First-principles data

Hf2ZrGeO8 (P2/m), -1% biaxial strain in the (001) plane
functional: r2SCAN
effective mass of electrons: 0.57 mₑ

trigonal SnZnSeTe (#156)
functional: mBJ
effective mass of electrons: 0.51 mₑ

cubic Na3InF6 (#225)
functional: PBEsol
effective mass of electrons: 0.57 mₑ

monoclinic Zn2ScAl3O8 (#8), in the unit cell of Zn2GaAl3O8
functional: PBEsol
effective mass of electrons: 0.35 mₑ

monoclinic BiSbSeTe2 (#8), (001)-plane biaxial strain: +1%
functional: PBE+D3(BJ)
remark: doubtful: the gap is so narrow that the bands may be inverted
effective mass of electrons: 0.10 mₑ

hexagonal Y2SSe2 (#187)
functional: PBEsol
effective mass of electrons: 0.86 mₑ

tetragonal ZnO (#136), (001)-plane biaxial strain: +2%
functional: PBEsol
effective mass of electrons: 0.14 mₑ
measured: unstrained ZnO (phase not stated): electron mass = 0.24 m_e (single crystal, bare mass, magnetic field perpendicular to c, cyclotron resonance)

trigonal W4S3Se5 (#156)
functional: PBE+D3(BJ)
effective mass of electrons: 0.51 mₑ

α-TeO2, -1.2% axial strain in the [110] direction
functional: PBE
effective mass of electrons: 0.75 mₑ

Ba2ZrTiO6 (P4/mmm), -2% biaxial strain in the (110) plane
functional: r2SCAN
effective mass of electrons: 0.67 mₑ

rhombohedral ScIn2GaO6 (#146), +2% axial strain in the [1-100] direction
functional: LDA
effective mass of electrons: 0.28 mₑ

trigonal AlGaAs2 (#156)
functional: LDA
effective mass of electrons: 0.07 mₑ

tetragonal CdSnMgO3 (#99), P = 6 GPa
functional: r2SCAN
remark: doubtful
effective mass of electrons: 0.38 mₑ

Hf2TiSnS8, 2D form, +1.5% in-plane uniaxial strain perpendicular to the shortest lattice vector
functional: PBE
effective mass of electrons: 0.36 mₑ

3C-SiC, [001], [110] shear strain component = +2.4%
functional: PBE
remark: doubtful
effective mass of electrons: 0.29 mₑ
measured: unstrained SiC (3C, F-43m): electron mass = 0.32 m_e (conductivity)

AlTiTaO6 (P42nm)
functional: LAK
effective mass of electrons: 1.52 mₑ

monoclinic IrP2 (#14)
functional: r2SCAN
effective mass of electrons: 0.81 mₑ

monoclinic K2Sn2Se5 (#15), P = 3 GPa
functional: LDA
effective mass of electrons: 0.35 mₑ

hexagonal diamond Si (#194), (0001)-plane biaxial strain: +4.5%
functional: SCC-DFTB (tight binding)
effective mass of electrons: 0.05 mₑ
measured: unstrained Si (Fd-3m): electron mass = 0.26 mₑ (a conductivity mass)

V2O5 (Pmmn), +2% uniaxial strain along [100], other dimensions held
functional: LDA
effective mass of electrons: 2.04 mₑ

BaSrZrTiO6 (Pmm2)
functional: r2SCAN
remark: doubtful
effective mass of electrons: 2.08 mₑ

W4S7Se (Pm), +1% uniaxial strain along [010], other dimensions held
functional: PBE+D3(BJ)
remark: doubtful
effective mass of electrons: 0.64 mₑ

melilite-type Ba2CdGe2O7
functional: LDA
effective mass of electrons: 0.37 mₑ

trigonal Pb3HfZrTiO9 (#156), (0001)-plane biaxial strain: +1%
functional: revPBE
effective mass of electrons: 0.48 mₑ